{"formula": "Cr₂Ta₂C₃", "sg": "R3̄m", "xc": "DFT-PBEsol", "calculated density [g cm⁻³]": 11.29, "formation energy with respect to competing phases [meV/atom]": 92, "N(EF) [per eV per atom]": 0.49}
{"formula": "chalcopyrite CuGaS2", "sg": "I-42d", "xc": "r2SCAN+rVV10", "fully quasi-harmonic mean linear thermal expansivity at T = 300 K computed with r2SCAN [ppm/K]": 8.9, "r²SCAN fraction of the positive part of CTE(300 K) compensated by modes with γi < 0 [%]": 2, "lowest linear thermal expansion coefficient in any direction at 300 K (r2SCAN) [ppm/K]": 6.4, "highest linear thermal expansivity over all directions at 300 K from r2SCAN [ppm/K]": 9.7, "expt.": "linear thermal expansion coefficient = 8 10⁻⁶/K (chalcopyrite, 295 K, X-ray diffraction)"}
{"formula": "Ba2NdAlO5", "sg": "P21", "xc": "DFT-r2SCAN", "shear modulus [GPa]": 41, "E [GPa]": 102}
{"formula": "HfV2O6", "sg": "C2/m", "xc": "r2SCAN+U", "remark": "without scattering by spins", "r2SCAN+U phonon thermal conductivity in the a direction at 300 K from Boltzmann transport theory [W m-1 K-1]": 5.25, "b-axis κL at 300 K from the phonon BTE with r2SCAN+U [W m-1 K-1]": 8.86, "phonon thermal conductivity in the c direction at 300 K from the BTE with r2SCAN+U force constants [W m-1 K-1]": 7.11, "r2SCAN+U Boltzmann-transport lattice thermal conductivity κl along the highest-κ direction at 300 K [W m-1 K-1]": 8.86, "average lattice thermal conductivity of the isotopically pure crystal at 300 K (BTE, r2SCAN+U) [W m-1 K-1]": 6.99}
{"formula": "Sc₅CN₄", "sg": "I4/m", "xc": "phonons alone in r2SCAN, at 300 K", "electron mean free path at 300 K [nm]": 13.4, "phonon-limited electrical resistivity at 300 K [μΩ-cm]": 17.15}
{"formula": "Bi₂CaTe₄", "sg": "R3̄m", "xc": "MPB, on r2SCAN with the gap of HSE06", "remark": "the shortest wavelength that was tried", "minimum wavelength for anomalous GVD in a waveguide [nm]": 878}
{"formula": "HfRb₂O₃", "sg": "Cmcm", "xc": "r2SCAN0", "calculated Eg^dir [eV]": 6.24, "calculated density [g cm⁻³]": 5.75, "formation energy with respect to competing phases [meV/atom]": -48}
{"formula": "B2 AuGd", "xc": "DFT-r2SCAN", "atomic volume [Å^3/atom]": 23.7, "expt.": "volume = 23.19 Å³/atom (diffraction)"}
{"formula": "Ni₉Y₂Gd", "sg": "R3̄m", "xc": "DFT-r2SCAN", "bulk elastic modulus [GPa]": 144}
{"formula": "monoclinic As2Se3", "sg": "P21/c", "xc": "r2SCAN+rVV10", "magnetic moment per atom [μB/atom]": 0.00}
{"formula": "Bi₁₀Te₃", "sg": "R3̄m", "xc": "r2SCAN+rVV10", "magnetic moment per atom [μB/atom]": 0.00}
{"formula": "orthorhombic strontium hydride", "xc": "Boltzmann equation in r2SCAN", "Wigner coherence term as a fraction of the total lattice thermal conductivity at 300 K (r2SCAN, Boltzmann transport) [%]": 2.00, "lattice thermal conductivity anisotropy ratio κ_max/κ_min at 300 K (BTE, r2SCAN)": 1.14, "worst-direction phonon thermal conductivity kph at 300 K (Boltzmann transport, r2SCAN) [W m-1 K-1]": 8.35, "mean phonon Γ/ω at 300 K (r2SCAN BTE) [%]": 2.90, "orientation-averaged phonon thermal conductivity at 300 K from r²SCAN Boltzmann transport calculations [W m-1 K-1]": 8.75}